{"formula": "TiNbO4", "sg": "Pmn21", "xc": "HSEsol", "theoretical band gap [eV]": 0.00}
{"formula": "Sn3Zn2HgP6", "sg": "No. 115", "case": "biaxially strained by +3% in the (001) plane", "xc": "GGA-PBE", "lattice constant a [Å]": 4.208, "lattice constant c [Å]": 16.87, "density [g/cm³]": 4.853, "mean distance to the nearest neighbour [Å]": 2.506, "shortest distance from Sn to its first shell of neighbours [Å]": 2.583, "longest distance from Sn to its first shell of neighbours [Å]": 2.588}
{"formula": "Al2KRbF8", "sg": "No. 65", "xc": "r2SCAN+rVV10", "lowest optical phonon at the zone centre (negative if imaginary) [cm⁻¹]": -36.58}
{"formula": "A15 trichromium silicide", "xc": "r²SCAN", "density of states within about 0.2 eV of the Fermi level [states/eV per atom]": 0.649}
{"formula": "BaRbI3", "sg": "No. 62", "xc": "GGA-PBEsol", "remark": "doubtful", "hole mass (harmonic mean over directions) [m_e]": 0.889}
{"formula": "WMo3S3Se5", "sg": "P3m1", "case": "+3% biaxial strain in the (0001) plane", "xc": "PBE+D3(BJ)", "volume [Å³/atom]": 19.7}
{"formula": "Co3Pt2Si10", "sg": "No. 166", "xc": "GGA-PBEsol", "density [g/cm³]": 6.803, "mean distance to the nearest neighbour [Å]": 2.313, "lattice constant a [Å]": 3.848, "lattice constant c [Å]": 48.42, "mean distance from the Pt site to its 8 nearest neighbours [Å]": 2.473}
{"formula": "NiPtRu2", "sg": "No. 156", "case": "biaxially strained by -1.5% in the (0001) plane", "xc": "LDA", "remark": "doubtful: the average over energy may be far from the value at the Fermi level itself, and can even change the other way", "density of states within about 0.2 eV of the Fermi level [states/eV per atom]": 1.301}
{"formula": "Sr3NP", "sg": "No. 221", "xc": "MACE-MPA-0 (machine-learned potential)", "lowest optical phonon at the zone centre (negative if imaginary) [cm⁻¹]": -45.11}
{"formula": "rutile magnesium fluoride", "case": "input structure in space group 58, Pnnm", "xc": "LDA (VWN)", "remark": "doubtful: it includes the strain energy of another functional's geometry", "energy relative to the rutile structure [meV/atom]": -0.02}
{"formula": "wurtzite GaP", "sg": "P63mc", "case": "+0.8% biaxial strain in the (10-10) plane", "experiment": "GaP (wurtzite, P63mc): band gap 2.13 eV (nanostructure, 4 K)", "xc": "GGA-PBEsol", "theoretical band gap [eV]": 1.26}
{"formula": "LaCa2CP", "sg": "No. 99", "case": "biaxially strained by +0.75% in the (001) plane", "xc": "rev-vdW-DF2", "density of states within about 0.2 eV of the Fermi level [states/eV per atom]": 0.095}
{"formula": "Ga3PAsSb", "sg": "P3m1", "xc": "PET-OMAD-S (machine-learned potential)", "energy of formation [eV/atom]": -0.23}
{"formula": "AlB2-type scandium diboride", "case": "ε = +2% along [11-20], all other strain components zero", "xc": "LDA", "density of states within about 0.2 eV of the Fermi level [states/eV per atom]": 0.311, "mean Fermi velocity [10⁵ m/s]": 5.920}
{"formula": "InBN2", "sg": "No. 115", "case": "uniaxial [110] strain of +1.5%", "xc": "GGA-PBE", "theoretical band gap [eV]": 0.64}
{"formula": "ZnSnPAs", "sg": "I212121", "case": "+1.5% uniaxial strain along [001], other dimensions held", "xc": "mBJ", "theoretical band gap [eV]": 1.08}
{"formula": "sodium manganese silicate", "sg": "No. 31", "xc": "PBE+U", "volume [Å³/atom]": 13.5}
{"formula": "ScHf5", "sg": "P-62m", "xc": "LDA (VWN)", "density of states within about 0.2 eV of the Fermi level [states/eV per atom]": 0.700}
{"formula": "rock-salt ZrN", "sg": "Fm-3m", "experiment": "volume 11.99 Å³/atom (diffraction)", "xc": "MS2", "volume [Å³/atom]": 11.9}
{"formula": "BaCs4Br6", "sg": "No. 167", "xc": "HSE06@PBE", "theoretical band gap [eV]": 5.38}
{"formula": "AlCuAg2", "sg": "No. 156", "case": "uniaxial [11-20] strain of +0.8%", "xc": "GGA-PBEsol", "volume [Å³/atom]": 15.1}
{"formula": "zinc-blende gallium antimonide", "case": "uniaxial [001] strain of +1%", "xc": "PBE+D3(BJ)", "volume [Å³/atom]": 29.5}
{"formula": "ReSTe", "case": "2D sheet", "xc": "WC", "density of states within about 0.2 eV of the Fermi level [states/eV per atom]": 0.779}
{"formula": "GaInSSe", "sg": "No. 164", "case": "biaxially strained by +3.6% in the (0001) plane", "xc": "PBE+D3(BJ)", "volume [Å³/atom]": 26.4}
{"formula": "ZrSnS2Se2", "sg": "Cm", "xc": "LDA", "theoretical band gap [eV]": 0.00}
{"formula": "AuPt", "sg": "No. 221", "xc": "GGA-PBE", "energy of formation [eV/atom]": 0.13}
{"formula": "antifluorite Mg2Ge", "sg": "Fm-3m", "case": "on the lattice of Mg2Si", "experiment": "unstrained Mg2Ge (Fm-3m): bulk modulus 54.6 GPa (Voigt average from measured stiffnesses)", "xc": "LDA", "bulk modulus [GPa]": 59}
{"formula": "NbZr2Te6", "sg": "C2/m", "xc": "GGA-PBEsol", "density [g/cm³]": 7.072, "mean distance to the nearest neighbour [Å]": 2.832, "lattice constant a [Å]": 19.65, "lattice constant b [Å]": 3.776, "lattice constant c [Å]": 6.588, "β of the conventional cell [°]": 90.09}
{"formula": "wurtzite lithium fluoride", "sg": "No. 186", "case": "biaxially strained by -2% in the (11-20) plane", "experiment": "unstrained LiF (Fm-3m): band gap 13.6 eV (direct, at zone centre)", "xc": "PBE0@PBE", "theoretical smallest direct gap [eV]": 10.68}
{"formula": "selenium", "sg": "No. 12", "case": "P = 3 GPa", "xc": "GGA-PBE", "mean Fermi velocity [10⁵ m/s]": 5.662}
{"formula": "WPtS4", "sg": "C2/m", "case": "at 3 GPa", "xc": "LDA", "theoretical smallest direct gap [eV]": 0.303}
{"formula": "strontium aluminum niobate", "sg": "No. 123", "xc": "r2SCAN+rVV10", "remark": "doubtful: it includes the strain energy of another functional's geometry", "energy of formation [eV/atom]": -3.35}